boron nitride (BN) (space group P-6m2, #187), -1.5% uniaxial strain along [1-100]; r²SCAN+rVV10; E(ε) − E(0): 5.574 meV atom⁻¹; stress along the uniaxial loading direction (positive for tension): -13.59 GPa
potassium azide (KN3) (space group R-3m, #166); GW (G0W0@HSE06); calculated band-gap energy: 7.35 eV
yttrium disilicide (YSi2) (space group P6/mmm, #191), +3.6% uniaxial strain along [1-100]; r²SCAN+rVV10; D(E) averaged from about 0.2 eV below to about 0.2 eV above EF: 0.452 states/eV per atom; mean magnitude of the group velocity on the Fermi surface: 7.658 10⁵ m/s; stress along the uniaxial loading direction (positive for tension): -1.760 GPa
Pt3AuZn4 (space group P4/mmm, #123); PBEsol (remark: without LO-TO splitting); highest-frequency Γ mode without LO–TO splitting: 217 cm^-1
Ba2ZnO3 (space group C2/c, #15); PBEsol; heat of formation: -2.30 eV atom⁻¹
Hf4N3 (space group I4/mmm); MS2; D(E) averaged from about 0.2 eV below to about 0.2 eV above EF: 0.441 states/eV per atom
L12 Fe3Ga; r2SCAN; D(E) averaged from about 0.2 eV below to about 0.2 eV above EF: 0.388 states/eV per atom; mean magnitude of the group velocity on the Fermi surface: 3.610 10⁵ m/s; spin polarization around the Fermi energy: -42.89 %; largest atomic spin magnetic moment: 2.586 μB [experimental value: Fe3Ga (Fm-3m): ordered moment = 1.5 μB (for Fe, 298 K, site A)]
Cu2ZnPbS4 (space group I-42m, #121); HSE06 (remark: doubtful); calculated minimum vertical band gap: 0.289 eV
Rb2Ag2SeTe (space group P-6m2, #187); MACE-MPA-0 (machine-learned potential); lowest optical phonon frequency at Γ (imaginary shown as negative): 32.19 cm^-1
InBiO2 (space group P6_3/mmc, #194); SCAN; volume per atom: 16.8 Å3/atom
SrCd2PtPb (space group I4mm, #107), on the lattice of SrMg2PtPb; r²SCAN+SOC; D(E) averaged from about 0.2 eV below to about 0.2 eV above EF: 0.504 states/eV per atom
chalcopyrite BeGeN2, -0.8% biaxial strain in the (100) plane; LDA; E(ε) − E(0): 1.336 meV atom⁻¹; average in-plane stress (σxx + σyy)/2 (tensile > 0): -2.953 GPa
Zr6Sn2O (space group Fm-3m), on the lattice of Ti6Sn2O; r2SCAN; D(E) averaged from about 0.2 eV below to about 0.2 eV above EF: 0.953 states/eV per atom
Zn5S3Te2 (space group Imm2, #44); Stillinger-Weber (force field) (remark: without LO-TO splitting); highest-frequency Γ mode without LO–TO splitting: 456 cm^-1
Ni3Cu2Ga (space group P2/m, #10); MACE-MPA-0 (machine-learned potential); volume per atom: 11.7 Å3/atom
KC2N2Br (space group C2/m, #12); WC; hole eff. mass (directional harmonic avg.): 2.485 mₑ
ZnLa2 (space group C2/c), on the lattice of MgLa2; HISS+SOC; D(E) averaged from about 0.2 eV below to about 0.2 eV above EF: 0.902 states/eV per atom
TaRh (space group P4/mmm, #123); PBEsol; electron-phonon resistivity at 300 K: 12.6 uOhm cm
PtSiP2 (space group P-4m2, #115); LDA; bulk modulus K: 130 GPa
RhZn2Ga (space group P4/mmm); AM05; volume per atom: 13.5 Å3/atom
TaVIr2O8 (space group Immm, #71), +0.5% biaxial strain in the (001) plane; HISS; D(E) averaged from about 0.4 eV below to about 0.4 eV above EF: 0.099 states/eV per atom; largest atomic spin magnetic moment: 1.016 μB; E(ε) − E(0): 1.305 meV atom⁻¹; average in-plane stress (σxx + σyy)/2 (tensile > 0): 3.868 GPa
Cd4HgS5 (space group R3m, #160), at 8 GPa; PET-OMat-S (machine-learned potential) (remark: without LO-TO splitting); highest-frequency Γ mode without LO–TO splitting: 332 cm^-1
In6P5As (space group Pmm2, #25); LAK; hole eff. mass (directional harmonic avg.): 0.231 mₑ
ZrVN2 (space group Pmma, #51); SevenNet-0 (machine-learned potential); Hill-averaged shear modulus GH: 87.64 GPa; Young's modulus E in the Hill approximation: 241.2 GPa; Poisson's ratio νH in the Hill approximation: 0.376; longitudinal wave velocity of the polycrystalline aggregate: 8.184 km s⁻¹; vt (polycrystal): 3.650 km s⁻¹; Debye temperature (elastic): 555.7 K
NaBaHgBi (space group F-43m, #216); WC (remark: doubtful); hole eff. mass (directional harmonic avg.): 0.191 mₑ
Ca3Cu2Zn2P4 (space group P-3m1), -3% uniaxial strain along [0001]; r2SCAN; mean strain normal to the load axis: 0.508 %
Ag3Cd (space group Pm-3m, #221), on the lattice of Ag3In; HSE06 (remark: doubtful: the k-mesh, or the interpolation on it, may be too coarse); D(E) averaged from about 0.2 eV below to about 0.2 eV above EF: 0.283 states/eV per atom; mean magnitude of the group velocity on the Fermi surface: 12.53 10⁵ m/s
HfVSi2O7 (space group C2, #5), at 3 GPa; PBEsol; net magnetic moment μ: 0.27 μB/atom
Sn3S5Se (space group R3); LDA; calculated minimum vertical band gap: 1.170 eV
chalcopyrite MgSiP2 (space group I-42d), -1% uniaxial strain along [110]; PBEsol; volume per atom: 20.7 Å3/atom [experimental value: unstrained MgSiP2 (I-42d): volume = 20.65 Å³/atom (diffraction)]
Hf2Ni2AlSb (space group I-42d, #122); HISS; bulk modulus K: 146 GPa
SrMg2N2 (space group P-3m1, #164), +1.5% uniaxial strain along [1-100], other dimensions held; PBEsol; E(ε) − E(0): 1.699 meV atom⁻¹; stress along the uniaxial loading direction (positive for tension): 2.840 GPa